- Ag2SiSn (space group P4/mmm), on the lattice of Ag2GaSn: HSE06 hybrid DFT calculated bandgap energy 0.00 eV
- HfZrMo₄ intermetallic (space group F-43m): r2SCAN meta-GGA volume 18.1 Å^3/atom
- AlSc2In3N6 (space group P3m1): DFT-LDA (remark: doubtful: it includes the strain energy of another functional's geometry) E_f -0.95 eV atom⁻¹
- scandium aluminum nitride ScAlN₂ (space group C2/m), uniaxial strain ε = +2% along [100]: r2SCAN meta-GGA volume 10.1 Å^3/atom
- Re₂STe₃ (space group P-3m1): r2SCAN+rVV10 lowest zone-center optical phonon frequency (negative if imaginary) 13.41 cm⁻¹
- In₃GaS₃Se₃ (space group R3), (0001) in-plane biaxial strain of -2%: HSE06 hybrid DFT volume 22.3 Å^3/atom
- SiO2 (space group Ima2): PET-OMAD-S+D3(BJ) (machine-learned potential) volume 17.6 Å^3/atom [observed: SiO2 (P3221): volume = 12.55 Å³/atom (diffraction)]
- Ba5SSe4 (space group Immm): DFT-LDA direction-averaged hole mass m_h (harmonic mean) 0.427 m_e
- YNiCu intermetallic (space group P-6m2): BEEF-vdW volume 18.1 Å^3/atom
- titanium oxide TiO₂ (space group Pna2₁), uniaxial strain ε = -1% along [010]: LDA+U strain energy 0.228 meV atom⁻¹, uniaxial normal stress (compression negative) -0.296 GPa
- iridium lead germanide Ir₂PbGe (space group P-6m2): DFT (PBEsol) volume 18.4 Å^3/atom
- gallium oxide GaO (space group Imm2), uniaxial strain ε = -1% along [010]: GFN1-xTB (tight binding) strain energy 0.464 meV atom⁻¹, uniaxial normal stress (compression negative) -0.891 GPa
- Ta5Ru (space group Cmmm): r2SCAN meta-GGA volume 17.1 Å^3/atom
- AgInGa₄S₄Se₄ (space group P-42m): DFT (PBEsol) volume 23.4 Å^3/atom
- InGaSb₂O₈ (space group P-1): DFT-LDA electron effective mass m* 0.20 m_e
- copper tin oxide Cu₂SnO₂ (space group C2/c): r2SCAN meta-GGA density 6.674 g cm⁻³, mean nearest-neighbour distance 1.922 Å, lattice constant a 8.007 Å, b 8.152 Å, unit-cell edge length c 5.730 Å, conventional-cell β 132.3 deg
- MgInNO (space group Pmc2₁): SevenNet-l3i5 (machine-learned potential) lowest zone-center optical phonon frequency (negative if imaginary) 72.71 cm⁻¹
- ScLaPt₂Al₂ intermetallic (space group P-3m1): r2SCAN meta-GGA volume 20.3 Å^3/atom
- Ta₃Nb₄ intermetallic (space group I4/mmm), (001) in-plane biaxial strain of -2.4%: r2SCAN meta-GGA lattice constant a 3.228 Å, unit-cell edge length c 23.75 Å, density 12.28 g cm⁻³, mean nearest-neighbour distance 2.841 Å, minimum distance from Ta to its nearest neighbors 2.844 Å, longest Ta–neighbour distance in the first coordination sphere 2.847 Å
- sodium lithium strontium phosphide Na₂Li₂SrP₂ (space group R-3m): SG4 lowest zone-center optical phonon frequency (negative if imaginary) 107.3 cm⁻¹
- beryllium mercury zinc telluride BeHg₂ZnTe₄ (space group R3m): PET-OMat-S (machine-learned potential) E_f -0.23 eV atom⁻¹
- YOBr (space group P4/nmm): HSE06 hybrid DFT calculated smallest direct gap 5.677 eV
- ScBr₂I (space group P6₃/mmc): DFT (PBEsol) (remark: without LO-TO splitting) highest phonon wavenumber at q = 0 (without LO–TO splitting) 323 cm⁻¹
- SrAg₅ intermetallic (space group F-43m): HISS (remark: without LO-TO splitting) highest phonon wavenumber at q = 0 (without LO–TO splitting) 202 cm⁻¹
- MgHfZnGa (space group Pmmm), on the lattice of MgTiZnGa: HSE06 hybrid DFT density of states N(E) averaged over approximately E_F ± 0.2 eV 0.241 states/eV per atom, Fermi velocity averaged over the Fermi surface 7.784 10⁵ m/s
- wolframite InTaO4 (space group P2/c), +1% uniaxial strain along [010]: r2SCAN meta-GGA (remark: without LO-TO splitting) highest phonon wavenumber at q = 0 (without LO–TO splitting) 817 cm⁻¹ [observed: unstrained InTaO4 (P2/c): highest zone-centre phonon = 829 cm⁻¹ (powder, Raman scattering)]
- Ca₂Au intermetallic (space group Cmce), uniaxial strain ε = +0.5% along [100]: DFT-LDA density of states N(E) averaged over approximately E_F ± 0.2 eV 0.802 states/eV per atom
- indium gallium yttrium nitride InGaY₂N₄ (space group R3m): r2SCAN meta-GGA calculated smallest direct gap 1.119 eV
- cadmium selenide CdSe (space group R3m): DFT (PBEsol) (remark: without LO-TO splitting) highest phonon wavenumber at q = 0 (without LO–TO splitting) 190 cm⁻¹
- SiGeS4 (space group I41/a): rVV10 direction-averaged hole mass m_h (harmonic mean) 0.997 m_e, shear modulus (VRH average) 18.55 GPa, Young's modulus (Voigt–Reuss–Hill average) 47.41 GPa, highest zone-center phonon frequency of the computed cell 559.5 cm⁻¹, alloy formation enthalpy from the P42/nmc parent compounds GeS₂ and SiS₂ -4.322 meV atom⁻¹, polycrystalline Poisson's ratio ν (Hill average) 0.278
- TaMo2C3 (space group P-6m2): r2SCAN meta-GGA volume 10.7 Å^3/atom
- MoSi₂C₃ (space group P6₃mc): HSE06 hybrid DFT (remark: without LO-TO splitting) highest phonon wavenumber at q = 0 (without LO–TO splitting) 835 cm⁻¹